Computed values

- FeCoNi (No. 44), [100] axis strained uniaxially by -2%: GGA-PBEsol lattice constant a 2.393 Å, lattice constant b 3.560 Å, lattice constant c 7.442 Å, density 9.086 g/cm³, mean distance to the nearest neighbour 2.393 Å, shortest distance from Co to its first shell of neighbours 2.393 Å
- NiAs-type CoAs: LDA density of states within about 0.2 eV of the Fermi level 0.600 states/eV per atom, mean Fermi velocity 5.008 10⁵ m/s
- BiSbSeTe2 (No. 11), biaxially strained by +2.4% in the (010) plane: PBE+D3(BJ) lowest optical phonon at the zone centre (negative if imaginary) 37.94 cm⁻¹
- InSe, free-standing 2D crystal: PBE+D4 energy of formation -0.41 eV per atom
- WSTe, free-standing 2D crystal, biaxial strain ε_∥ = +1%: PBE0@PBE calculated smallest direct gap 2.515 eV
- CuPt-ordered InGaSb2 (R3m), +2.4% biaxial strain in the (0001) plane, other dimensions held: GGA-PBE lowest optical phonon at the zone centre (negative if imaginary) 38.31 cm⁻¹
- Sr2ZrSnO6 (No. 87): WC (remark: doubtful) hole mass (harmonic mean over directions) 2.422 m_e
- ordered Ga0.25Al0.75N (No. 6): r²SCAN static permittivity 8.5
- HgClI (No. 115): PBEsol+D3 mean electron mass 0.21 electron masses
- ordered PbGe2.5Si2.5 (No. 156), biaxially strained by -1.6% in the (0001) plane: r²SCAN density of states within about 0.4 eV of the Fermi level 0.107 states/eV per atom, energy relative to the unstrained cell 6.024 meV/atom, mean in-plane stress, positive in tension -2.390 GPa
- Ba2InSbSe5 (No. 36), biaxially strained by +3% in the (001) plane: LDA lattice constant a 4.385 Å, lattice constant b 19.32 Å, lattice constant c 12.47 Å, density 5.696 g/cm³, mean distance to the nearest neighbour 2.779 Å, shortest distance from Ba to its first shell of neighbours 3.266 Å [experiment: Ba2InSbSe5 (Cmc21): a = 4.305, b = 18.968, c = 13.034 Å (153 K, diffraction, on the paper's own axes); unstrained Ba2InSbSe5 (orthorhombic): density = 5.65 g/cm³ (153 K, calculated from X-ray cell)]
- cubic Laves phase NaAu2: GGA-PBEsol density of states within about 0.2 eV of the Fermi level 0.227 states/eV per atom